compound  space group  functional  remark  result  experiment
Zr2Ba3S7  P42/mnm  B3LYP  -  lattice constant a 7.214 Å; lattice constant c 25.670 Å  a = 7.071, c = 25.418 Å (n=2 Ruddlesden-Popper, tetragonal, single crystal, 100 K, single-crystal X-ray diffraction)
chalcopyrite MnGeP2  -  hybrid DFT (HSE06)  -  lattice constant a 5.646 Å; lattice constant c 10.606 Å  -
α-V2C  -  hybrid DFT (HSE06)  -  lattice constant a 4.443 Å; lattice constant b 5.763 Å; lattice constant c 4.936 Å  a = 4.57, b = 5.742, c = 5.026 Å (diffraction, on the paper's own axes)
CdCl2  R-3m  DFT (r2SCAN)  -  lattice constant a 3.858 Å; lattice constant c 18.213 Å  a = 3.854, c = 17.46 Å (hexagonal)
CaI2  P-3m1  hybrid DFT (HSE06)  -  lattice constant a 4.535 Å; lattice constant c 7.728 Å  a = 4.48, c = 6.96 Å (diffraction)
MnP-type PtGe  -  DFT (LDA)  -  lattice constant a 5.700 Å; lattice constant b 3.685 Å; lattice constant c 6.035 Å  a = 5.732, b = 3.701, c = 6.088 Å (diffraction, on the paper's own axes)
Rb2In2(Te4O10)(TeO3)2  P-1  vdW-DF-cx  -  lattice constant a 5.772 Å; lattice constant b 7.575 Å; lattice constant c 11.075 Å; cell angle α 79.52 degrees; cell angle β 89.39 degrees; cell angle γ 70.15 degrees  -
SeCl4  C2/c  PBE0  it relaxed far from the starting structure  lattice constant a 18.525 Å; lattice constant b 9.972 Å; lattice constant c 18.835 Å; cell angle β 123.87 degrees  -
bytízite (Cu3SbSe3)  -  AM05  -  lattice constant a 7.958 Å; lattice constant b 10.518 Å; lattice constant c 6.733 Å  a = 7.981, b = 10.604, c = 6.834 Å (powder, X-ray diffraction, on the paper's own axes)
AlI3  P21/c  PBE+D3  -  lattice constant a 9.547 Å; lattice constant b 6.011 Å; lattice constant c 11.838 Å; cell angle β 107.90 degrees  -
cubic TiBaO3  -  r2SCAN0  -  lattice constant a 3.967 Å  a = 4.009 Å (cubic, above 120 C)
β-K3AlF6  I4/m  r2SCAN+D3  -  lattice constant a 13.184 Å; lattice constant c 8.527 Å  -
rhombohedral B4C  -  HSE06+D3  -  lattice constant a 5.585 Å; lattice constant c 11.970 Å  a = 5.6, c = 12.12 Å (rhombohedral boron carbide, hexagonal axes, X-ray diffraction)
fcc Ni  -  revPBE+D3  -  lattice constant a 3.463 Å  a = 3.524 Å (fcc)
Os4CeP12  Im-3  rev-vdW-DF2  -  lattice constant a 8.106 Å  a = 8.063 Å (filled skutterudite, LaFe4P12 type)
YbAgGe  P-62m  DFT (PBE)  -  lattice constant a 7.172 Å; lattice constant c 4.273 Å  a = 7.052, c = 4.139 Å (diffraction)